First-principles data

r2SCAN run on Ca₂Zn₃SSe₄ (R3m, rhombohedral) (remark: without LO-TO splitting) finished: maximum zone-center phonon frequency (no LO-TO splitting) = 324 cm^-1
PET-OMAD-S (machine-learned potential) run on Ga₂PN (P4/mmm, tetragonal), under biaxial strain of -1.2% in the (001) plane (remark: without LO-TO splitting) finished: maximum zone-center phonon frequency (no LO-TO splitting) = 385 cm^-1
HSE06 run on nickel orthosilicate (Fd3̄m, cubic), under biaxial strain of -1.5% in the (111) plane (remark: without LO-TO splitting) finished: maximum zone-center phonon frequency (no LO-TO splitting) = 865 cm^-1; vs lab value: unstrained Ni2SiO4 (Fd-3m): highest zone-centre phonon = 848 cm⁻¹ (Raman)
PBEsol run on Ag₂CdGeTe₂Se₂ (C2, monoclinic), under biaxial strain of -1.5% in the (100) plane (remark: without LO-TO splitting) finished: maximum zone-center phonon frequency (no LO-TO splitting) = 253 cm^-1
PBEsol+D3(BJ) run on NaTlS (P3m1, trigonal) (remark: without LO-TO splitting) finished: maximum zone-center phonon frequency (no LO-TO splitting) = 224 cm^-1
r2SCAN run on TiMoP₂ (P3̄m1, trigonal) (remark: without LO-TO splitting) finished: maximum zone-center phonon frequency (no LO-TO splitting) = 415 cm^-1
PBEsol run on TiGaSi (Cmcm, orthorhombic), P = 9 GPa (remark: without LO-TO splitting) finished: maximum zone-center phonon frequency (no LO-TO splitting) = 434 cm^-1
r2SCAN run on Nb₂ReZn (P4/mmm, tetragonal) (remark: without LO-TO splitting) finished: maximum zone-center phonon frequency (no LO-TO splitting) = 235 cm^-1
PET-MAD-S 1.6 (machine-learned potential) run on MgWS₄ (P2/c, monoclinic) (remark: without LO-TO splitting) finished: maximum zone-center phonon frequency (no LO-TO splitting) = 463 cm^-1
r2SCAN run on Pt3Si (Pm-3m) (remark: without LO-TO splitting) finished: maximum zone-center phonon frequency (no LO-TO splitting) = 196 cm^-1
r2SCAN run on Na3Ba2CaP2Sb (Amm2) (remark: without LO-TO splitting) finished: maximum zone-center phonon frequency (no LO-TO splitting) = 221 cm^-1
PET-OMat-S (machine-learned potential) run on TaCuCo₄ (F4̄3m, cubic) (remark: without LO-TO splitting) finished: maximum zone-center phonon frequency (no LO-TO splitting) = 393 cm^-1
r²SCAN+D3(BJ) run on K₂HfTeO₆ (Fm3̄m, cubic), uniaxially strained by +1.2% along [001] (remark: without LO-TO splitting) finished: maximum zone-center phonon frequency (no LO-TO splitting) = 851 cm^-1
PBEsol run on Na2Pb2S3 (C2/m), +0.75% uniaxial strain along [001] (remark: without LO-TO splitting) finished: maximum zone-center phonon frequency (no LO-TO splitting) = 248 cm^-1
HSE06 run on Sn5Si2C (P3m1) (remark: without LO-TO splitting) finished: maximum zone-center phonon frequency (no LO-TO splitting) = 704 cm^-1
LDA run on K₂NaNbSe₄ (I4̄2m, tetragonal) (remark: without LO-TO splitting) finished: maximum zone-center phonon frequency (no LO-TO splitting) = 308 cm^-1